Computed values

| Formula | Symmetry | Case | Method | Remark | Result | expt. |
|---|---|---|---|---|---|---|
| Al3As2Sb | P3m1 | on the lattice of Al3P2Sb | PET-MAD-S 1.6 (machine-learned potential) | - | bulk modulus 82 GPa | - |
| HfO2 | Pca21 | - | DFT (LDA) | - | volume 11 Å³/atom | HfO2 (P21/c): volume = 11.53 Å³/atom (diffraction) |
| Hg3ZnTe4 | P-4m2 | - | DFT-r2SCAN | doubtful: so small a gap may close between the k-points | theoretical band gap 0.0 eV | - |
| Bi4Sn | I4/mmm | - | DFT-PBEsol | doubtful: the k-mesh, or the interpolation on it, may be too coarse | density of states within about 0.2 eV of the Fermi level 0.614 states/eV per atom | - |
| wurtzite SiGe | P6₃mc | - | DFT-PBE | doubtful: it includes the strain energy of another functional's geometry | energy relative to the Cc structure 31.22 meV/atom | - |
| ErNbC2 | R-3m | - | PBE+U | - | net magnetic moment 0.7 μB/atom | - |
| Cd₂ZnSeTe₂ | P3m1 | +1.5% biaxial strain in the (0001) plane | PET-OMAD-S (machine-learned potential) | - | volume 31 Å³/atom | - |
| Ti2IrNi | Fm-3m | - | revPBE | - | density of states within about 0.2 eV of the Fermi level 0.973 states/eV per atom; mean Fermi velocity 3.136 10⁵ m/s | - |
| Pb2ZrTiO6 | P4mm | - | DFT-HSE06 | - | theoretical band gap 3.8 eV | - |
| GeC | P3m1 | - | DFT-PBEsol | - | shear modulus (Hill average) 152.3 GPa; Young's modulus (Hill average) 358.8 GPa; elastic constant C11 410.4 GPa; elastic constant C12 91.72 GPa; elastic constant C13 53.67 GPa | - |
| InGaSb₂ | P3m1 | - | DFT-PBEsol | without LO-TO splitting | highest zone-center phonon frequency 207 cm-1 | - |
| Fe₂PtNi₅ | Pmmm | -1.2% biaxial strain in the (100) plane | DFT-PBEsol | - | density of states within about 0.2 eV of the Fermi level 0.810 states/eV per atom; spin polarisation near the Fermi level -58.53 %; largest spin moment on one atom 2.887 μB; energy relative to the unstrained cell 3.329 meV/atom; mean in-plane stress, positive in tension -3.839 GPa | - |
| Rb₂KAsF₆ | Fm3̄m | - | DFT-r2SCAN | - | volume 19 Å³/atom | - |
| Hf2GeSiO8 | I-4m2 | on the lattice of Hf2SnSiO8 | DFT-PBEsol | - | mean distance to the nearest neighbour 1.793 Å; mean distance from the Ge site to its 4 nearest neighbours 1.775 Å | - |
| Nb₃Ta₃PtAl | R3 | +0.75% biaxial strain in the (0001) plane | DFT-r2SCAN | - | lattice constant a 7.372 Å; lattice constant c 8.894 Å; density 12.42 g/cm³; mean distance to the nearest neighbour 2.654 Å; shortest distance from Pt to its first shell of neighbours 2.870 Å; longest distance from Pt to its first shell of neighbours 2.912 Å | - |
| Co₂NiCu | R3m | - | DFT-PBEsol | - | lattice constant a 2.459 Å; lattice constant c 24.25 Å; density 9.415 g/cm³; mean distance to the nearest neighbour 2.427 Å | - |